According to LDA, orthorhombic CuZnF₄ (No. 65) has a cell volume per atom of 10.9 Å³ per atom.
According to PBEsol, In3Al2P5 (R3m) (+2.4% uniaxial strain along [0001]) has a cell volume per atom of 23.7 Å³ per atom.
According to GFN1-xTB (tight binding), trigonal GaAl₅P₃As₃ (No. 156) ((0001) in-plane biaxial strain of +2%) has a cell volume per atom of 22.3 Å³ per atom.
According to PBE, trigonal Y₂InN₃ (No. 164) ([0001] axis strained uniaxially by +2%) has a cell volume per atom of 14.3 Å³ per atom.
At the r2SCAN level, Zn₂SiO₄ phase II shows a cell volume per atom of 11.4 Å³ per atom. Experiment gives Zn2SiO4 (R-3) a volume of 12.46 Å³/atom (diffraction).
According to LDA, hexagonal AgGa₄ (No. 187) has a cell volume per atom of 17.0 Å³ per atom.
According to MACE-MPA-0 (machine-learned potential), V3Mn3Ga2N2 (P-4m2) has a cell volume per atom of 12.0 Å³ per atom.
According to PET-OMat-S (machine-learned potential), orthorhombic ScNbGe₂ (No. 38) has a cell volume per atom of 18.2 Å³ per atom.